Simulation summary

Formula; Space group; System; Theory; Calculated band gap [eV]; measured
ordered Sc0.5Al0.5N; C2/m; +2% axial strain in the [100] direction; LAK; 1.35; -
silver gallium telluride (AgGaTe2); R3m; with the lattice vectors of AgInTe2; HSE03; 0.00; unstrained AgGaTe2 (I-42d): band gap = 1.15 eV
TaPd2Al; P4/mmm; -1% equibiaxial strain in (001); HSE06 hybrid DFT; 0.00; -
BeCdSe2; P-4m2; -; HSE06 hybrid DFT; 2.51; -